According to GGA-PBEsol, C40 tantalum disilicide (+2% strain applied along the [11-20] axis) has a V/N of 15 Å3/atom. As measured, unstrained TaSi2 (P6422) has a volume of 14.47 Å³/atom (diffraction). According to r²SCAN, Nb12TiTa2 [I4/m, no. 87] has a V/N of 18 Å3/atom. According to LDA+U, NiKO6I [P312, no. 149] has an elastic modulus C33 of 65.64 GPa, an elastic modulus C44 of 22.36 GPa, a Poisson's ratio νH in the Hill approximation of 0.299, a longitudinal sound speed in the polycrystalline material of 5.124 km/s, a shear sound speed (polycrystalline) of 2.743 km/s and a Debye temperature from elastic constants of 379.8 K. According to r²SCAN, V2OH2F2 [C2/c, no. 15] (sheared by +2.4% between the [010] and [001] axes) has a magnetization M of 0.6 μB/atom. According to r²SCAN, Ni3CuAg6Ru6 [Fmm2, no. 42] has a crystallographic density Dx of 10.89 g/cc, an average distance from each atom to its closest neighbor of 2.606 angstrom, a cell length a of 8.596 angstrom, a b of 10.58 angstrom, a lattice constant c of 10.02 angstrom and an avg. NN distance at the Ag site (12 neighbors) of 2.741 angstrom. According to HSE06, BaAsO3 [Fm-3m, no. 225] has a V/N of 13 Å3/atom. At the HSE06 level, ordered MgMo0.75W0.25N2 [Imm2, no. 44] (-3% equibiaxial strain in (001)) shows a theoretical energy gap of 1.1 eV. According to HSE06, ordered Cu2Zn0.5Cd0.5GeSSe3 [Cm, no. 8] (at p = 1.5 GPa) has a V/N of 21 Å3/atom.